| Compound | Symmetry | Case | Theory | Result | expt. |
|---|---|---|---|---|---|
| zinc-blende AlAs | F-43m | - | SCAN | V/N 23 Å³ per atom | volume = 22.67 Å³/atom (diffraction) |
| LiNbO3-type ZnSnO3 | R3c, #161 | - | rigid-ion Morse (force field) | V/N 11 Å³ per atom | - |
| trigonal ordered AgCl0.25I0.75 | P3m1, #156 | shear strain of +4.5% between the [1-100] and [0001] directions | PBE+D3(BJ) | avg. NN distance rNN 2.778 Å; smallest first-neighbour distance of iodine 2.773 Å; distance from iodine to the furthest atom in its first coordination sphere 3.048 Å | - |
| hexagonal InTe | P63/mmc, #194 | +1.6% strain along [11-20], no Poisson relaxation | PBE+D3(BJ) | strain energy Es 1.394 meV/atom; σ_uniaxial (tensile > 0) 0.777 GPa | - |
| 2H-YCuO2 | P63/mmc, #194 | under 9 GPa pressure | PBEsol | computed energy band gap 2.7 eV | YCuO2 (phase not stated) at ambient pressure: optical gap = 3.5 eV |
| hexagonal IrPtAu2 | P-6m2, #187 | - | LDA (VWN) | DOS within ~0.2 eV of EF 1.241 states/eV per atom; mean magnitude of the group velocity on the Fermi surface 3.088 10⁵ m/s | - |
| orthorhombic Ba3ZrSn2O9 | Cmmm, #65 | ε_biax = -2.25% in the (001) plane | PBE | conduction-band effective mass 0.31 m_0 | - |
| trigonal NbSn2S3Se3 | P3m1, #156 | - | PBE+D3(BJ) | V/N 22 Å³ per atom | - |